At the GFN1-xTB (tight binding) level, Ga₂Al₃As₅ (No. 160) shows a wavenumber of the lowest-lying optical phonon at the Brillouin zone centre (negative if imaginary) of 34.69 cm-1.
At the DFT (PBEsol) level, Sr2HfZrO6 (I4/m) shows a wavenumber of the lowest-lying optical phonon at the Brillouin zone centre (negative if imaginary) of -78.16 cm-1, a mean high-frequency relative permittivity of 4.561, a n∞ (orientational average) of 2.136 and a Δn (ne − no) of 0.034.
According to RPBE, GaAlSb₂ (No. 115) has a calculated energy band gap of 0.33 eV.
According to DFT (PBEsol), InGa₂B₂P₅ (No. 119) (ε_biax = +0.5% in the (001) plane) has a lattice parameter a of 3.595 Å, a cell length c of 26.76 Å, a density ρ of 4.135 g cm⁻³, an average nearest-neighbor distance of 2.184 Å, a min. P–1NN distance of 2.075 Å and a maximum distance from P to its first-shell neighbors of 2.314 Å.
According to DFT (r2SCAN), CuAu-I ordered InGaAs₂ has a ΔE relative to P3m1 of -19.32 meV per atom.
When NbTe2 (C2/m) is measured, the band gap is 0 eV (a metal, no gap). According to DFT (r2SCAN), NbTe₂ (No. 205) has a calculated energy band gap of 0.00 eV.
According to DFT (PBE), Pb₂ZrTiO₆ (No. 123) (remark: doubtful) has a direction-averaged hole mass mh (harmonic mean) of 0.459 mₑ.
At the RPBE+SOC level, WPdSi (No. 107) (fixed WGeSi cell) shows a mean density of states in a window of roughly ±0.2 eV centred on EF of 0.877 states/eV per atom and a ⟨vF⟩ of 3.912 10⁵ m/s.
According to DFT (PBE), Pb₂Ti₂P₃Cl₃ (No. 187) has a lattice parameter a of 6.363 Å, a cell length c of 6.074 Å, a density ρ of 5.530 g cm⁻³ and an average nearest-neighbor distance of 2.642 Å.
In the lab, unstrained TiO2 (anatase, I41/amd) shows a hole mass of 0.8 m_e (298 K). According to GFN1-xTB (tight binding), columbite TiO₂ (ε_biax = +3% in the (010) plane) has a direction-averaged hole mass mh (harmonic mean) of 1.042 mₑ, a strain energy of 13.79 meV per atom and a mean biaxial stress (tension positive) of 7.724 GPa.
At the DFT (r2SCAN) level, Ir₂PtNiAl₄ (No. 6) (fixed Ir₂PtNiSi₄ cell) shows a calculated energy band gap of 0.00 eV.
Measurements on GeBr4 (P21/c) at ambient pressure find a volume of 34.68 Å³/atom (93 K, diffraction). According to MACE-MPA-0+D3(BJ) (machine-learned potential), GeBr4 (P21/c) (at 3 GPa) has a cell volume per atom of 29.4 A^3/atom.
According to PBE0@PBE, AlB₃N₄ (No. 44) has a calculated energy band gap of 4.71 eV.
According to HSEsol, K₄CrPtF₁₂ (No. 166) has a calculated energy band gap of 0.00 eV.
According to DFT (r2SCAN), ScAlN₂ (No. 156) (fixed InAlN₂ cell) has a direction-averaged hole mass mh (harmonic mean) of 2.346 mₑ.
At the DFT (r2SCAN) level, Ca2HfSnO6 (Fm-3m) (at 4.5 GPa) shows a cell volume per atom of 12.9 A^3/atom.